Calculated properties

(001)-oriented IrGe₄ surface (Ccce, orthorhombic), film 11.4 angstroms in thickness by HSEsol → average DOS within approximately ±0.2 eV of the Fermi level 0.339 states/eV per atom
VSiGe (P3212) by SCAN (remark: doubtful: it includes the strain energy of another functional's geometry) → energy of mixing ΔE_mix (reference states: VSi₂ and VGe₂, both in space group P6222) 32.94 meV/atom
Ni₅GaAs (P4/mmm, tetragonal) by PBEsol → calculated E_g 0.00 eV
Ca₂RuAg₃O₆ (C2/m, monoclinic) by r2SCAN (remark: not the ground state) → max. atomic spin moment m_s 1.794 Bohr magnetons
In₆TeSe₂S₁₂ (I4/m, tetragonal) by mBJ → calculated E_g 2.16 eV
Ca₃AgGa₃Sn₂ (P6̄2m, hexagonal) by PBEsol → lowest zone-centre optic mode frequency (negative when imaginary) 50.78 cm⁻¹
(101̄1)-oriented LaC₈ surface (P6/mmm, hexagonal), film 12.7 angstroms in thickness by PET-MAD-S 1.6 (machine-learned potential) → surface energy per unit area 0.83 J/m²
InAl₂Sb₃ (Pm, monoclinic), neutral antisite Sb on the In sublattice (site 2 of 2), 48-atom supercell by GW (G₀W₀@r2SCAN) (remark: doubtful) → calculated largest spacing between adjacent energy levels near the Fermi level 0.562 eV
Co₄Cu (R3̄m, rhombohedral) by PBEsol → a-axis lattice constant 2.458 Å, lattice parameter c 30.35 Å, crystallographic density D_x 9.388 g/cm3, average distance from each atom to its closest neighbor 2.421 Å, shortest interatomic distance d_min 2.412 Å
Sr₃Mn₂NiO₉ (P3̄m1, trigonal) by r2SCAN → net magnetic moment μ 0.45 μB per atom
Sc₂Ru₃Al (Cmmm, orthorhombic) by LDA → average DOS within approximately ±0.2 eV of the Fermi level 0.877 states/eV per atom
InGa3Al4As8 (C2), neutral Ga-on-Al antisite (site 3 of 3), 32-atom cell by HSE06 → calculated largest spacing between adjacent energy levels near the Fermi level 1.615 eV, calculated gap between the highest occupied and lowest unoccupied levels 1.615 eV
(010)-oriented Zr₂Ta₃Ge₄ surface (P2₁/c, monoclinic), film 13.9 angstroms in thickness by HSE12 → average DOS within approximately ±0.2 eV of the Fermi level 0.268 states/eV per atom
Rh₂ZnIn₂ (P4/mbm, tetragonal) by vdW-DF3-opt1 → average DOS within approximately ±0.2 eV of the Fermi level 0.418 states/eV per atom
K2NiF4-type calcium orthogermanate by SevenNet-l3i5 (machine-learned potential) → cell volume per atom 12.1 Å³/atom; vs measured: Ca2GeO4 (Pnma): volume 14.46 Å³/atom (295 K, diffraction)
La3RuSn (P21/m) by r2SCAN (remark: doubtful: it includes the strain energy of another functional's geometry) → E_form -0.57 eV per atom